DFT results

Compound; Symmetry; System; Method; Remark; Total magnetic moment per atom [Bohr magnetons per atom]; measured
hexagonal CrNiP; P-62m, #189; -; PBEsol+SOC; -; 0.9; CrNiP (Pnma): saturation moment per atom 0.272 μB (polycrystal, 4.2 K, SQUID magnetometry)
orthorhombic VIrO₄; Cmmm, #65; -; DFT-PBEsol; -; 0.1; -
tetragonal HfCo₂Cu; P4/mmm, #123; on the lattice of HfRh2Cu; TPSS; -; 0.2; -
cubic ZrIrCoAl; F-43m, #216; -; DFT-PBEsol; -; 0.2; -
hexagonal TiAs; P-6m2, #187; -; LDA (VWN); -; 0.3; -
tetragonal Pt₈NiPd; P4/m, #83; -; WC; -; 0.2; -
trigonal Mg₂MnHgTe₄; P3m1, #156; -; DFT-HSE06; not the ground state; 0.6; -
tetragonal Fe₂Co₃Mn; P4mm, #99; -; DFT-r2SCAN; -; 2.4; -
B2 MnPd; -; -2% biaxial strain in the (110) plane; mBEEF; not the ground state; 2.3; -
FeV; Pm-3m; -2% biaxial strain in the (001) plane; DFT-r2SCAN; doubtful; 0.4; unstrained FeV (CuZn type, Pm-3m): saturation moment per atom 0.49 μB (0 K, ordered state)
rhombohedral V₃InO₆; R3, #146; -; DFT-PBEsol; -; 0.6; -
orthorhombic Pd₄Ni; Fmmm, #69; -; DFT-PBEsol; -; 0.4; -
YBaCuFeO5; P4mm; -; TM; not the ground state; 0.5; -
Fe3Al; Fm-3m; -1% biaxial strain in the (001) plane; DFT-r2SCAN; -; 1.9; unstrained Fe3Al (Fm-3m): saturation moment per atom 1.3 μB
MoFeCoPb; F-43m; on the lattice of CrFeCoPb; DFT (LDA); -; 0.6; -
orthorhombic Sr₂MnO₃; Immm, #71; +1% uniaxial strain along [010], other dimensions held; r2SCAN+rVV10; -; 0.6; -
Ni2Ge3O8; C2/m; -; DFT-PBEsol; -; 0.3; -
hexagonal Mg₂V₃O₈; P6₃mc, #186; -; DFT-PBEsol; -; 0.2; -
orthorhombic TiFeO₃; Amm2, #38; -; DFT-PBEsol; -; 0.8; -
tetragonal FeAgNi; I4mm, #107; on the lattice of FeRhNi; DFT (LDA); -; 1.0; -
orthorhombic MnCoNi₄; Pmm2, #25; at 20 GPa; vdW-DF2; -; 0.8; -
cubic perovskite SrFeO₃; -; -; SCAN+rVV10; -; 0.8; saturation moment per atom 0.7 μB (in a saturating field, 4 K, pulsed-field magnetization along [111])
monoclinic VF₂Cl₂; P2/c, #13; at 6 GPa; MS1; -; 0.2; -
monoclinic Li₃CrMo₂O₆; C2/m, #12; -; SOGGA11; not the ground state; 0.1; -
L12 FePt3; Pm-3m; -0.8% biaxial strain in the (001) plane; r2SCAN+rVV10; not the ground state; 1.2; unstrained FePt3 (disordered fcc, Fm-3m): saturation moment per atom 1 μB (disordered by cold working, low temperature)
tetragonal LaPdMnGe₂; I-4m2, #119; -; BEEF-vdW; -; 0.8; -
tetragonal Fe₂Al; I4/mcm, #140; -; SOGGA; -; 1.4; -
VS2; P63mc; -; rVV10; -; 0.2; -
cubic Nb₃CrC₄; Pm-3m, #221; -; MS1; -; 0.3; -
rhombohedral YOsH₆; R-3m, #166; -; SCAN+rVV10; -; 0.1; -
Fe2Pt; Cmmm; on the lattice of Fe2Co; DFT-HSE06; -; 2.2; -
tetragonal CeCuOS; P4/nmm, #129; -; WC; -; 0.2; -